rock salt AgCl (space group Fm-3m), +2.4% biaxial strain in the (111) plane
functional: GGA-PBE
atomic volume: 22.3 Å^3/atom
measured: unstrained AgCl (Fm-3m): volume 21.33 Å³/atom (diffraction)

NiCuAl2 (space group P4/mmm)
functional: GGA-PBEsol
remark: without LO-TO splitting
ω_max(Γ): 361 cm^-1

Hg3Zn2S3Se2 (space group Cm)
functional: r²SCAN
ρ: 6.682 g/cm^3
mean distance to the closest neighbouring atom: 2.425 angstrom
lattice constant a: 13.64 angstrom
unit cell dimension b: 4.093 angstrom
lattice parameter c: 10.06 angstrom
∠(a, c) of the conventional cell: 119.2 degrees

GeBiSbTe4 (space group R-3m)
functional: rVV10
stiffness matrix element C13: 23.88 GPa
stiffness matrix element C33: 45.56 GPa
stiffness matrix element C44: 27.21 GPa
Poisson's ratio (Voigt–Reuss–Hill average): 0.241

SnGeSi2O8 (space group P2/m)
functional: GGA-PBEsol
lattice constant a: 4.396 angstrom
unit cell dimension b: 2.874 angstrom
lattice parameter c: 8.845 angstrom
ρ: 5.580 g/cm^3
mean distance to the closest neighbouring atom: 1.829 angstrom
∠(a, c) of the conventional cell: 90.83 degrees

Al5P3As2 (space group R3m)
functional: GGA-PBE
harmonic mean of the directional hole effective masses: 0.346 m₀

Na5CoSO2 (space group P4/mmm), -1% biaxial strain in the (001) plane
functional: GGA-PBE
lattice constant a: 4.583 angstrom
lattice parameter c: 8.066 angstrom
ρ: 2.332 g/cm^3
mean distance to the closest neighbouring atom: 2.202 angstrom
shortest bond length from Na to its first coordination sphere: 2.283 angstrom
maximum first-shell bond length around sodium: 2.307 angstrom
measured: unstrained Na5CoSO2 (P4/mmm): a = 4.598, c = 8.056 Å (diffraction)

tantalum chromium molybdenum phosphide (Ta2CrMoP4) (space group Pm)
functional: r²SCAN
remark: doubtful
density of electronic states g(E) within roughly 0.2 eV on either side of the Fermi level: 0.526 states/eV per atom